At the r2SCAN+rVV10 level, CsTaTeO$_6$ in #149 shows a volume per atom of 17.9 Å3/atom.

According to SevenNet-0 (machine-learned potential), Ta2AlC MAX phase in P63/mmc has a volume per atom of 14.5 Å3/atom.

At the optB86b-vdW level, monoclinic NbTe2 in C2/m shows a volume per atom of 26.2 Å3/atom. As measured, it has a volume of 26.20 Å³/atom (diffraction).

According to HISS, Pt2Si in I4/mmm has a volume per atom of 15.2 Å3/atom. As measured, it has a volume of 15.49 Å³/atom (diffraction).